Crystal & Symmetry & System & measured & Theory & Remark & Result \\
\hline
MgNa$_2$S$_2$ & Ibam, no. 72 & - & - & r2SCANh & the crystal is unstable & electrochemical window width versus sodium 1.22 V \\
BGaN$_2$ & Pm, no. 6 & - & - & r²SCAN & - & magnetic moment per atom 0.00 μ_B/atom \\
O$_6$RuY$_2$ & C2/c, no. 15 & - & - & r²SCAN & - & volumetric mass density 5.48 g/cm³; formation energy with respect to competing phases 36 meV atom⁻¹; cohesive energy of the solid 6.11 eV/atom \\
S$_6$Sb$_2$Si & C2/c, no. 15 & - & - & r2SCAN+rVV10 & - & mean atomic volume 25.6 Å3/atom \\
CuO$_5$SeTi & P2$_1$/c, no. 14 & - & - & r2SCAN+rVV10 & - & magnetic moment per atom 0.00 μ_B/atom \\
O$_6$RhWY & P-31c, no. 163 & - & - & r²SCAN & - & mean atomic volume 11.6 Å3/atom \\
Hg$_2$KTe$_4$Tl(111) slab & I-42m, no. 121 & - & - & r2SCAN+rVV10 & perhaps lowered by a distortion & E$_{surf}$ 0.18 J m-2 \\
La2FeGa6 & Fm-3m & - & - & PBEsol & - & E$_f$ -0.55 eV/atom \\
OSrTi & Ibam, no. 72 & - & - & r²SCAN & - & mean atomic volume 17.4 Å3/atom \\
IrOF4 & P-3c1 & - & - & r²SCAN & - & volumetric mass density 5.79 g/cm³; cohesive energy of the solid 3.65 eV/atom \\
SV(10-10) slab & P6$_3$/mmc, no. 194 & - & - & r²SCAN & - & E$_{surf}$ 1.22 J m-2 \\
CaNdNi6 & Pm & - & - & r²SCAN & - & volumetric mass density 7.71 g/cm³; formation energy with respect to competing phases 4 meV atom⁻¹; DOS at E$_F$ 0.66 per eV per atom \\
AgAuBr$_3$ & C2/m, no. 12 & - & - & r2SCAN+rVV10 & - & E$_f$ -0.23 eV/atom \\
O$_7$Ru$_2$Sr$_2$ & Ima2, no. 46 & - & - & HSE06 & - & calculated smallest valence-to-conduction band separation at the same k-point 1.58 eV \\
Zn3TeSe2O4 & P21 & - & - & r2SCAN+rVV10 & - & magnetic moment per atom 0.00 μ_B/atom \\
Al$_2$CrCu$_6$O$_{10}$Ti & Cm, no. 8 & - & - & r2SCAN+U & - & volumetric mass density 5.36 g/cm³ \\
NiPd$_5$Se & P4/mmm, no. 123 & double counting: fixed, bands: r2scan, kelvin: 600 & - & r2SCAN+DMFT at 600 K with a fixed double counting, paramagnetic & - & band gap of the paramagnetic state from DMFT 0.0 eV; largest long-lived local moment of the paramagnet along a single axis from dynamical mean-field theory 0.81 μ_B; largest unscreened (instantaneous) local moment along one axis within DMFT 1.05 μ_B \\
HfO$_5$ScY & I4/mmm, no. 139 & - & - & r²SCAN & - & mean atomic volume 15.1 Å3/atom \\
IrSc$_2$ & I4/mcm, no. 140 & - & - & r²SCAN & - & mean atomic volume 20.1 Å3/atom \\
Cr$_7$Lu$_2$N$_9$ & C2/m, no. 12 & - & - & HSE06 & - & E (HSE06) 445 GPa; modulus of rigidity (G) 185.9 GPa; HSE06 bulk modulus 243 GPa \\
Al$_2$BaO$_6$Te & Pc, no. 7 & - & - & r²SCAN & - & volumetric mass density 5.17 g/cm³; formation energy with respect to competing phases 170 meV atom⁻¹; cohesive energy of the solid 5.39 eV/atom \\
La$_4$NiSb$_5$ & P1, no. 1 & - & - & r2SCAN+rVV10 & - & volumetric mass density 6.13 g/cm³; formation energy with respect to competing phases 300 meV atom⁻¹; cohesive energy of the solid 4.55 eV/atom; DOS at E$_F$ 0.16 per eV per atom \\
O$_5$PV & P-1, no. 2 & - & - & r²SCAN & - & volumetric mass density 3.05 g/cm³; formation energy with respect to competing phases 182 meV atom⁻¹; cohesive energy of the solid 5.43 eV/atom \\
NaO$_6$V$_3$ & P-6, no. 174 & - & - & r²SCAN & - & volumetric mass density 4.38 g/cm³; formation energy with respect to competing phases 78 meV atom⁻¹; cohesive energy of the solid 5.74 eV/atom; DOS at E$_F$ 0.24 per eV per atom \\
Ta2N3 & Immm & - & - & r²SCAN & - & magnetic moment per atom 0.00 μ_B/atom \\
AlC$_2$Cr$_2$V & P6$_3$/mmc, no. 194 & element: C, hole: whole & - & r2SCAN, with a whole hole & - & X-ray absorption cross section at the first maximum of the carbon K edge in the full-core-hole approximation 2.653 Mb \\
Ag$_2$GeMn$_4$Te$_3$ & P-4m2, no. 115 & - & - & r2SCAN+rVV10 & - & maximum local magnetic moment 4.05 μ_B; saturation magnetisation μ_0M_s 0.00 T; absolute spin polarisation at the Fermi level 0.00 %; energy of the lowest non-ferromagnetic order relative to the ferromagnetic state -286 meV per magnetic atom \\
russellite Bi$_2$O$_6$W & - & - & formation enthalpy = -1441 kJ/mol, or -1.659 eV/atom (oxide-melt solution calorimetry) & r2SCANh & - & E$_f$ -1.80 eV/atom \\
GaIr$_2$Mn$_4$Os(111) slab & P4/mmm, no. 123 & - & - & r²SCAN & - & electron work function 4.36 eV \\
Ti3Ta2N4 & C2 & - & - & r²SCAN & - & mean atomic volume 10.8 Å3/atom \\
Cu$_2$VW & P-3, no. 147 & - & - & r²SCAN & the magnetic order is undecided & magnetic moment per atom 0.02 μ_B/atom \\
GaHf$_3$In$_2$ & Cmcm, no. 63 & - & - & r²SCAN & - & E$_f$ -0.29 eV/atom \\